Calculated properties

ordered Zr0.5Ti0.5Cu (P4mm, No. 99) by r²SCAN → theoretical E_g 0.00 eV
Bi2Pb5Pd (I4/m, No. 87) by r²SCAN → magnetization M 0.00 μ_B/atom
Th3BiSe4Br (Pm, No. 6) by HSEsol → theoretical E_g 0.41 eV
Cr2ScK4F12 (Fdd2, No. 43) by r2SCAN+U → density 3.11 g/cm3
TlCsF4 (P4/mmm, No. 123) by r2SCAN+rVV10 → V/N 21.2 Å3/atom
Tl2Nb4C3 (P-3m1, No. 164) by r²SCAN → shear modulus 53.3 GPa, Young's modulus 144 GPa
VMnO3 (I41/amd, No. 141) by r2SCAN+U → highest magnetic moment on any atom 4.01 Bohr magnetons, saturation magnetic polarisation J_s 0.94 T, energy of the lowest non-ferromagnetic order relative to the ferromagnetic state 7 meV per magnetic atom
galaxite (manganese aluminate) by r2SCAN+U+rVV10 → V/N 9.8 Å3/atom
AlCoF6 (P-1, No. 2) by r2SCAN+U → formation energy from the elements -2.99 eV atom⁻¹
sodium titanium disulfide (R-3m, No. 166) by r²SCAN → V/N 18.0 Å3/atom
BeCrN2 (R3m) by r²SCAN → magnetization M 0.00 μ_B/atom
Rb2NaAgBr6 (I4/m) by HSE06 → theoretical E_g 0.96 eV
antiperovskite Mn3ZnN (Pm-3m), (111) surface by r²SCAN → electron work function 4.61 eV
IrSBr (P-3, No. 147) by r2SCAN+rVV10 → magnetization M 0.00 μ_B/atom
La3SbSe3 (P2221) by HSEsol → magnetization M 0.00 μ_B/atom
Mn2O3(OH) (Pmn21) by r2SCAN+U → V/N 9.3 Å3/atom
Nb2MgB5 (Cmcm, No. 63) by PBE → theoretical E_g 0.00 eV
H4Si6CO12 (R-3m, No. 166) by r2SCAN+rVV10 → magnetization M 0.00 μ_B/atom
TcFeO3 (Pnma, No. 62) by r2SCAN+U → formation energy from the elements -1.62 eV atom⁻¹
FeAsSe (Pmn21, No. 31) by r²SCAN → formation energy from the elements -0.23 eV atom⁻¹
NiDy2KO5 (P21/c, No. 14) by r2SCAN+U → V/N 12.8 Å3/atom
RbSbCl2F2 (P2/c, No. 13) by HSE06 → theoretical E_g 4.56 eV
AlCu2Gd6 (Immm, No. 71) by r²SCAN → V/N 26.5 Å3/atom
Ag2Cs2GeTe4 (Ibam, No. 72) by HSE06 → theoretical E_g 1.47 eV
Bi2Th3O8I2 (R-3m) by r2SCAN+rVV10 → magnetization M 0.00 μ_B/atom
ThPtAsN (P4/nmm) by r²SCAN → minimum plasma frequency over all directions 0.94 eV, maximum plasma frequency over all directions 4.84 eV, root mean square Fermi velocity 5.48 10⁵ m/s, resistivity × mean free path (ρλ) 17.2 10⁻¹⁶ Ω m², resistivity times electron mean free path along the axis where the product is smallest 11.7 10⁻¹⁶ Ω m², resistivity times electron mean free path along the axis where the product is largest 274.2 10⁻¹⁶ Ω m²
claudetite (arsenic trioxide) by r2SCAN+D4 → V/N 15.5 Å3/atom; vs observed: volume = 16.34 Å³/atom (298 K, diffraction)
Cs2AgCuBr6 (C2/m) by HSEsol → theoretical E_g^dir 1.00 eV, density 4.79 g/cm3, energy above the convex hull of competing phases 22 meV atom⁻¹
FeMn2Cl6 (Pnnm, No. 58) by r²SCAN → density 3.24 g/cm3, energy above the convex hull of competing phases 11 meV atom⁻¹, cohesive energy E_c 3.53 eV atom⁻¹
ZnGeN2 (Pmn21) by PBE → density 5.76 g/cm3, cohesive energy E_c 3.88 eV atom⁻¹, DOS at E_F 0.01 per eV per atom
lithium orthotitanate (P4/nmm, No. 129) by HSE06 → V/N 12.2 Å3/atom
manganese tungstate (Cc, No. 9) by r2SCAN+U → V/N 11.8 Å3/atom; vs observed: MnWO4 (P2/c): volume = 11.58 Å³/atom (diffraction)